DFT results

crystal & space group & case & lab value & method & remark & result \\
\hline
A15 triniobium aluminide & - & - & longitudinal speed of sound = 5.76 km/s (polycrystal, 300 K), Debye temperature = 272 K (calorimetric, low-temperature specific heat) & PET-OMAD-S (machine-learned potential) & - & longitudinal sound velocity v_l (polycrystalline) 5.160 km/s; shear sound speed (polycrystalline) 2.448 km/s; Debye temperature from elastic wave velocities 318.7 K \\
ordered InSe0.75S0.25 & P3m1 & +1% isotropic strain within the (0001) plane & - & MACE-MPA-0+D3(BJ) (machine-learned potential) & - & cell volume per atom 29.9 Å³/atom \\
Nb2AlC MAX phase & P63/mmc & - & - & DFT-r2SCAN & - & enthalpy of formation -0.63 eV atom⁻¹ \\
LuTaO4 & I-4m2 & - & LuTaO4 (M'-type fergusonite, P2/a, P2/c): electronic permittivity = 4.18 (ceramic, 300 K, infrared reflectivity fit) & DFT-PBEsol & - & lowest optical phonon frequency at Γ (imaginary shown as negative) 39.86 1/cm; ε_∞ (isotropic average) 4.558; static refractive index n(0) averaged over directions 2.135; birefringence (n_e − n_o) -0.104 \\
CCo3Fe3Ga2 & P4mm & (001) in-plane biaxial strain of +1%, no out-of-plane cell relaxation & - & DFT-PBE & - & density of electronic states g(E) within roughly 0.2 eV on either side of the Fermi level 0.650 states/eV per atom; spin polarization near E_F -53.88 %; largest local spin magnetic moment μ_spin 2.505 μ_B \\
GaLuO3 & Cm & - & - & PBE+D3 & doubtful: it includes the strain energy of another functional's geometry & enthalpy of formation -2.64 eV atom⁻¹ \\
GeNbSb & P4/nmm & under uniaxial strain of +1.5% in the [110] direction & - & DFT-PBEsol & - & average Poisson strain -0.239 % \\
ordered AlP0.5As0.5 & P-4m2 & - & - & DFT-PBE & - & static dielectric constant κ 11.0 \\
ordered Ge0.5Si0.5O2 & I41md & under uniaxial strain of +2.25% in the [001] direction & - & WC & - & effective mass of electrons 0.34 mₑ \\
ordered PbZr0.5Ti0.5O3 & P4/mmm & - & - & DFT-PBE & - & theoretical E_g^dir 1.586 eV \\
dialuminum triselenide & Cc & - & density = 3.91 g/cm³ (monoclinic) & DFT-PBEsol & - & unit-cell parameter a 11.67 Å; lattice parameter b 6.702 Å; c-axis lattice parameter 7.326 Å; density 3.935 g/cm^3; average nearest-neighbor distance 2.367 Å; conventional-cell β 121.0 degrees \\
ordered Cd0.5Zn0.5Se0.5Te0.5 & P3m1 & ε = -4.5% along [1-100], all other strain components zero & - & HSE06+D3(BJ) & - & theoretical band gap 1.51 eV \\